GGA-PBEsol gives Zr5Cu2Ga [I4/mmm] a volume of 18.2 Å³/atom. As measured, Bi (R-3m) has a work function of 4.25 eV (photoelectric). PBEsol+D3(BJ) gives the (10-11) surface plane of elemental bismuth (Bi) [P63/mmc] (7.7 Å thick film) a work function of 4.01 eV. GGA-PBEsol gives Sc6BiSe3 [P21/m] a volume of 21.9 Å³/atom. r²SCAN predicts that TiAlBrCl5 [P1] has a formation energy of -1.68 eV/atom. GGA-PBEsol gives a neutral palladium vacancy defect (VPd) in LuPd2Si2 [I4/mmm] (25-atom host supercell, chemical potentials taken from the elemental phases) a formation energy of 1.94 eV. r²SCAN predicts that Zn substituting for Co in RuFeCoGa [F-43m] (12.5% Zn) has a lattice constant a of 5.862 Å, a mean distance from the doped site to its 8 nearest neighbours of 2.608 Å and a change in volume per atom of 0.815 %. HSE06+D3 predicts that an isolated sheet of ordered HfS1.25Se0.25Te0.5 [Pm] (1 layer thick) has a cleavage energy of 0.22 J/m2. HSE06+D3 predicts that a sheet of As2OS2 [P1] (2 layers) has a mean distance to the nearest neighbour of 2.074 Å, a height between the outermost atoms of 8.337 Å and a mean spacing of the layers of 5.165 Å. Measurements on undoped ZnSnO3 (R-3) find an optical gap of 3.7 eV (at an unstated temperature, by optical absorption). GGA-PBEsol gives substitutional carbon on the zinc site (CZn) in ilmenite zinc tin trioxide (1 in every 8 substituted) a computed widest gap near the Fermi level of 0.761 eV and a computed gap between filled and empty levels of 0.644 eV. Experiment gives K2O (Fm-3m) a = 6.436 Å (anti-fluorite, 298 K) and a density of 2.35 g/cm³. HSE predicts that antifluorite potassium monoxide has a lattice constant a of 6.396 Å, a density of 2.391 g/cm³, a mean distance to the nearest neighbour of 2.769 Å and a mean distance from K to its 4 nearest neighbours of 2.769 Å. PET-OMat-S (machine-learned potential) gives In2Pd4SnSbBi2 [Cm] a bulk modulus of 79 GPa. r²SCAN gives a neutral iron vacancy defect (VFe) in Mg2FeO4 [I41/amd] (28-atom host supercell) a density of states within about 0.4 eV of the Fermi level of 0.265 states/eV per atom, a spin polarisation near the Fermi level of 94.84 %, a net spin moment of the cell of 8 μB and a largest spin moment on one atom of 3.342 μB. HSE predicts that a neutral gold vacancy defect (VAu) in AgAuS2 [P21/c] (32-atom host supercell) has a computed widest gap near the Fermi level of 0.288 eV and a computed gap between filled and empty levels of 0.000 eV. optB86b-vdW predicts that ordered CdSn0.25Ge0.75As2 [C2] (remark: doubtful: it includes the strain energy of another functional's geometry) has an energy of mixing from CdSnAs2 and CdGeAs2 in the I-42d structure of 3.712 meV/atom. GGA-PBEsol predicts that the (11-20) surface plane of InAu2Sb [R-3m] (10.4 Å thick film) (remark: doubtful: the cell's symmetry or starting geometry may have kept it from a lower structure) has a work function of 4.55 eV. HSE gives MgZn3SSe3 [P3m1] a lattice constant a of 4.019 Å, a lattice constant c of 13.22 Å, a density of 4.394 g/cm³, a mean distance to the nearest neighbour of 2.438 Å and a shortest distance between two atoms of 2.351 Å. MS-B86bl predicts that RhSn [P-3m1] has a density of states within about 0.4 eV of the Fermi level of 0.414 states/eV per atom. rSCAN predicts that the (11-20) surface of LaTlSeTe [R3m] (8.9 Å film) (remark: doubtful: it includes the strain energy of another functional's geometry) has a surface energy of 0.50 J/m2. MACE-MPA-0 (machine-learned potential) gives the (11-20) surface plane of BaGaAl [P-6m2] (4.4 Å thick film) a surface energy of 0.66 J/m2. DFT-LDA gives substitutional manganese on the iron site (MnFe) in FeCo2AlC [P2/m] (1 in every 6 substituted) a density of states within about 0.4 eV of the Fermi level of 0.975 states/eV per atom, a spin polarisation near the Fermi level of -20.19 %, a net spin moment of the cell of 6.417 μB and a largest spin moment on one atom of 1.358 μB. r²SCAN predicts that the (10-10) surface of TiAl2 [P63/mmc] (13.2 Å film) has a density of states within about 0.2 eV of the Fermi level of 0.539 states/eV per atom. N12 predicts that substitutional arsenic on the nitrogen site (AsN) (6-fold site) in LaTaN2O [Fmm2] (1 in every 16 substituted) (remark: doubtful: it includes the strain energy of another functional's geometry) has a substitution energy of 3.43 eV. HSE gives the (10-10) surface of MgCuP [P-62m] (21.7 Å film) a computed smallest direct gap of 0.489 eV. HSE gives Cs2PbSbH [P21/m] a computed smallest direct gap of 0.719 eV. r²SCAN predicts that the (010) surface plane of Ca2LaIr [Pnma] (4.8 Å thick film) has a mean distance to the nearest neighbour of 2.836 Å, a distance between the film's outermost nuclei of 3.400 Å and a shortest distance between two atoms of 2.723 Å. SevenNet-l3i5 (machine-learned potential) gives Nb12Ga6BC5 [P-31m] a transverse speed of sound in a polycrystal of 2.995 km/s and an elastic Debye temperature of 406.6 K. r²SCAN predicts that a neutral sulfur vacancy defect (VS) (site 5 of 7) in TaW3S7Te [P1] (24-atom host supercell, chemical potentials taken from the elemental phases) (remark: doubtful: it includes the strain energy of another functional's geometry) has a formation energy of 3.31 eV. In experiments on undoped CuInS2 (chalcopyrite, I-42d), the band gap is 1.5 eV. SCAN0 gives Li substituting for Cu in CuAu-ordered CuInS2 [P-4m2] (1 in 8) a computed widest gap near the Fermi level of 2.110 eV and a computed gap between filled and empty levels of 2.110 eV. HSE predicts that neutral lithium at an interstitial site (Li_i) in ordered Cs1.5Na1.5As [R-3m] (32-atom host supercell, chemical potentials taken from the elemental phases) (remark: doubtful: it includes the strain energy of another functional's geometry) has a formation energy of 0.23 eV. MACE-MPA-0 (machine-learned potential) predicts that Mg4ScZn5 [P4/mmm] has a bulk modulus of 46 GPa. r2SCAN+SOC predicts that W8Ge2GaSi13 [I4mm] (closely spaced dopants) has a density of states within about 0.4 eV of the Fermi level of 0.192 states/eV per atom. HSE12s predicts that the (010) surface plane of scandium sesquitelluride (Sc2Te3) [P21/m] (6.1 Å thick film) has a computed band gap of 1.38 eV.